vacancy-ordered double perovskite Cs2TeBr6 (Fm-3m): theory against experiment

Volume. In the lab it is 35.71 Å³/atom (diffraction). Calculations give 39.21 Å³/atom with HSE06, 32.71 Å³/atom with LDA, 37.64 Å³/atom with revPBE+D3, 39.41 Å³/atom with AM05, 35.7 Å³/atom with PBEsol, 37.59 Å³/atom with r2SCAN, 39.16 Å³/atom with PBE0, 43.36 Å³/atom with MS-PBEl, 36.61 Å³/atom with PBE+D3(BJ), 36.7 Å³/atom with r2SCAN+D4, 36.21 Å³/atom with optB88-vdW, 40.35 Å³/atom with PBE, 35.72 Å³/atom with vdW-DF-cx and 35.64 Å³/atom with r2SCAN+rVV10.

Bulk modulus. Measurements give 14 GPa (powder, synchrotron X-ray diffraction to 10.3 GPa in neon). Calculations give 7.41 GPa with CHGNet 0.3.0 (machine-learned potential), 11.63 GPa with PBEsol, 11.49 GPa with r2SCAN, 15 GPa with r2SCAN+rVV10 and 7.6 GPa with HSE06.

Lattice constant a. In the lab it is 10.919 Å (cubic), 10.888 Å (diffraction) and 10.873 Å (diffraction). Calculations give 11.45 Å with BEEF-vdW, 11.26 Å with vdW-DF2, 10.57 Å with LDA, 10.9 Å with rev-vdW-DF2, 11.21 Å with PBE0, 10.83 Å with vdW-DF3-opt2, 10.87 Å with PBEsol, 11.06 Å with r2SCAN, 10.87 Å with r2SCAN+rVV10, 10.79 Å with HSE06+D3, 10.97 Å with PBE+D3, 11.54 Å with B3LYP, 11.22 Å with HSE06 and 11.32 Å with PBE.